## calcium bromide CaBr4 [R-3m, rhombohedral]
r2SCAN+rVV10 results
total magnetic moment per atom: 0.00 μB/atom

## intermetallic LuNi4Al [Cmmm, orthorhombic]
r2SCAN results
K_0: 159 GPa

## Sb2S3 [Cm, monoclinic]
HSE06+D3 results
mean atomic volume: 25.5 Å3/atom
expt.: Sb2S3 (Pnma): volume = 24.37 Å³/atom (diffraction)

## Na2CuF4 [P21/c]
PBE results
total magnetic moment per atom: 0.00 μB/atom

## lithium aluminum vanadium fluoride LiAlVF6 [P-31c, trigonal]
r2SCAN+U results
E_f: -3.42 eV per atom

## titanium manganese rhodium silicide Ti3MnRh2Si3 [Amm2, orthorhombic]
r2SCAN results
mean atomic volume: 14.1 Å3/atom

## Sm2Sr3Si3O12 [Ia-3d, cubic]
r2SCAN results
E_f: -3.37 eV per atom

## thorium cobalt boride ThCoB4 [Cmmm, orthorhombic]
r2SCAN results
shear elastic modulus: 154.7 GPa
tensile modulus: 370 GPa

## strontium calcium nitride SrCa2N2 [C2/c, monoclinic]
r2SCAN results
mean atomic volume: 19.4 Å3/atom

## V4W3Os5 [P4/mmm]
r2SCAN results
maximum atomic magnetic moment μ_max: 0.96 μB
magnetisation μ_0M: 0.00 T
abs(P(E_F)): 0.0 %
energy gain of the FM state over the most stable alternative spin configuration: -1 meV per magnetic atom

## Ti2PbCBi2 [P63/mmc, hexagonal]
r2SCAN results
calculated density: 9.46 g/cc
energy relative to the most stable decomposition products: 49 meV per atom
E_coh: 4.47 eV per atom
density of states at the Fermi energy: 0.61 per eV per atom

## CrLiGeO4 [P-4m2, tetragonal]
r2SCAN+U results
total magnetic moment per atom: 0.00 μB/atom